BaSr₂SnN (P4/mmm, No. 123) was studied in PBEsol, where its bulk modulus equals 41 GPa. Within r2SCAN, Fr₂Ga₂Bi₂O (C2/m, No. 12) is found to have a volume of 33.7 Å³ per atom. Within PBEsol, Rb₄Li₂BiSb (Amm2, No. 38) (+3% uniaxial strain along [001]) (remark: without LO-TO splitting) is found to have a top optical phonon of 410 cm⁻¹. Fr₂NaTlF₆ (Fm3̄m, No. 225) was studied in RS-DDH+SOC, where its calculated smallest direct gap equals 7.322 eV. Within PBEsol, PdCuZn (I4mm, No. 107) is found to have a calculated band gap of 0.00 eV. Within PBEsol, AgCd2AlTe4 (I-42m) is found to have a hole mass (harmonic mean over directions) of 0.226 m_e, a shear modulus (Hill average) of 15.60 GPa, a Young's modulus (Hill average) of 41.97 GPa, an elastic constant C11 of 58.78 GPa and an elastic constant C12 of 38.44 GPa. LiInSeTe (R3m, No. 160) was studied in SG4, where its energy of formation equals -0.63 eV per atom. Within WC, YRhZn (Cmcm) is found to have a density of states within about 0.2 eV of the Fermi level of 0.512 states/eV per atom. Within r²SCAN-L, WRu₂Zn (Fm3̄m, No. 225) is found to have a density of states within about 0.2 eV of the Fermi level of 0.138 states/eV per atom. Within r2SCAN, SbAlO₂S (P4mm, No. 99) is found to have an energy of formation of -1.73 eV per atom. Within PBEsol, PtAu₅ (C2/m, No. 12) (at 12 GPa) is found to have a density of states within about 0.2 eV of the Fermi level of 0.340 states/eV per atom. Within vdW-DF3-opt1, MoIr (P4/mmm, No. 123) (remark: without LO-TO splitting) is found to have a top optical phonon of 168 cm⁻¹. Within r2SCAN, Cs5CuO2Te (P4/mmm) (at 0.5 GPa) is found to have a volume of 36.9 Å³ per atom. Within WC, Pb₂BiNbO₆ (C2/m, No. 12) is found to have a calculated band gap of 1.67 eV. Y₁₀PN (P2/m, No. 10) (+3% biaxial strain in the (001) plane) was studied in r2SCAN, where its volume equals 30.6 Å³ per atom. CsKScBiS₄ (P2/m, No. 10) was studied in r2SCAN, where its energy of formation equals -1.47 eV per atom. Within PBEsol, LaAuCu₂ (R3m, No. 160) is found to have an elastic constant C13 of 65.87 GPa, an elastic constant C33 of 121.5 GPa, an elastic constant C44 of 26.71 GPa, a Poisson's ratio (Hill average) of 0.351, a longitudinal speed of sound in a polycrystal of 3.660 km/s and a transverse speed of sound in a polycrystal of 1.754 km/s. Ti₃CuAl₂ (P4/mmm, No. 123) was studied in HSE06, where its density of states within about 0.2 eV of the Fermi level equals 0.565 states/eV per atom, its shear modulus (Hill average) equals 53.39 GPa, its Young's modulus (Hill average) equals 140.1 GPa, its elastic constant C11 equals 162.0 GPa, its elastic constant C12 equals 111.3 GPa and its elastic constant C13 equals 103.8 GPa. As measured, unstrained AgAlO2 (R-3m) has an optical gap of 3.6 eV (powder, diffuse reflectance). Within DD-RSH-CAM, delafossite AgAlO2 (R-3m) (-0.5% biaxial strain in the (0001) plane) is found to have a calculated band gap of 3.39 eV. Cd₃ZnSe₃Te (Cm, No. 8) (-0.75% uniaxial strain along [100]) was studied in HSE06 (remark: without LO-TO splitting), where its top optical phonon equals 194 cm⁻¹. YSc₃GaN₅ (R3m, No. 160) was studied in r2SCAN, where its lattice constant a equals 3.217 Å, its lattice constant c equals 38.84 Å, its density equals 5.202 g/cm³ and its mean distance to the nearest neighbour equals 2.245 Å. Within PBEsol, L12-ordered Cu₃Ag is found to have a calculated band gap of 0.00 eV. Pd3Zn (Pm-3m) (-0.75% biaxial strain in the (001) plane) was studied in HSE12, where its volume equals 14.8 Å³ per atom. SrZn₂CdGa (I4mm, No. 107) was studied in PET-MAD-S 1.6 (machine-learned potential), where its shear modulus (Hill average) equals 22.67 GPa, its Young's modulus (Hill average) equals 59.34 GPa, its elastic constant C11 equals 96.83 GPa, its elastic constant C12 equals 15.10 GPa, its elastic constant C13 equals 42.50 GPa and its elastic constant C33 equals 71.12 GPa. Within r2SCAN, LaTi₂InC (P4/mmm, No. 123) is found to have a net moment of 0.34 μB per atom. Ba2FeTaO6 (Fm-3m) (on the lattice of Ba2AlTaO6) was studied in r2SCAN (remark: without LO-TO splitting), where its top optical phonon equals 846 cm⁻¹. Within HSE06, NbNi₂Al (P4/mmm, No. 123) is found to have a volume of 12.8 Å³ per atom. As measured, unstrained SrAl2O4 (P21) has a volume of 13.71 Å³/atom (diffraction). SrAl2O4 (C2) (-0.75% biaxial strain in the (010) plane) was studied in PBEsol, where its volume equals 13.6 Å³ per atom. Within r2SCAN, NiCu (P-6m2) (on the lattice of PdCu) is found to have a calculated band gap of 0.00 eV. Ti₂Nb₂VN₅ (P3m1, No. 156) was studied in PBEsol, where its resistivity at 300 K equals 36.1 μΩ cm. Within r2SCAN, Cu₂B₂STe₃ (C2, No. 5) is found to have a density of 5.989 g/cm³, a mean distance to the nearest neighbour of 2.166 Å, a lattice constant a of 11.45 Å, a lattice constant b of 5.601 Å, a lattice constant c of 5.438 Å and a β of the conventional cell of 116.4 °. Within r2SCAN, InAlSe₃ (Cc, No. 9) is found to have a volume of 27.6 Å³ per atom.